DFT results

crystal & space group & system & theory & remark & result & measured \\
\hline
MnFePtNi & P4mm & - & PET-OMat-S (machine-learned potential) & without LO-TO splitting & top zone-centre optical mode 245 cm^-1 & - \\
HfPtSi$_2$ & Pmn2$_1$ & - & PBEsol & - & volume 15.2 Å³ per atom & - \\
fluorite thorium dioxide & - & (001) plane strained biaxially by +1% & SevenNet-l3i5 (machine-learned potential) & - & strain energy per atom 3.603 meV/atom; average in-plane stress (tensile positive) 3.864 GPa & - \\
GaBP$_2$ & P-4m2 & at p = 10 GPa & HSE06 & doubtful: the step to a band edge, which was taken from another method's bands, may not hold here & calculated bandgap energy 0.75 eV & - \\
CaPbZr$_2$O$_6$ & I-42m & - & MACE-MPA-0 (machine-learned potential) & - & volume 14.1 Å³ per atom & - \\
TiO2-II & Pbcn & - & SevenNet-l3i5 (machine-learned potential) & - & volume 10.5 Å³ per atom & TiO2 (P42/mnm): volume = 10.41 Å³/atom (diffraction) \\
RuPdGe & P4/nmm & - & AM05 & doubtful: it includes the strain energy of another functional's geometry & enthalpy of formation -0.10 eV/atom & - \\
Mo$_4$Se$_5$Te$_3$ & Cm & - & PBE+D3(BJ) & - & volume 21.5 Å³ per atom & - \\
AlInPAs & R3m & (11-20) plane strained biaxially by -0.8% & r²SCAN & - & calculated smallest valence-to-conduction band gap at the same k-point 1.574 eV & - \\
AlVC2 & P3m1 & +2% biaxial strain in the (0001) plane, other dimensions held & PBEsol & - & nearest-neighbor distance averaged over all atoms 2.000 Å; distance from vanadium to the closest atom in its first coordination shell 1.981 Å; maximum distance from V to its first-shell neighbors 2.039 Å & - \\
HfTi$_2$MoN$_4$ & P3m1 & at p = 6 GPa & SCAN & - & calculated bandgap energy 0.00 eV & - \\
ZrS2 & Fm-3m & - & r²SCAN & doubtful: the gap is so narrow that the bands may be crossed or inverted & calculated smallest valence-to-conduction band gap at the same k-point 0.226 eV & - \\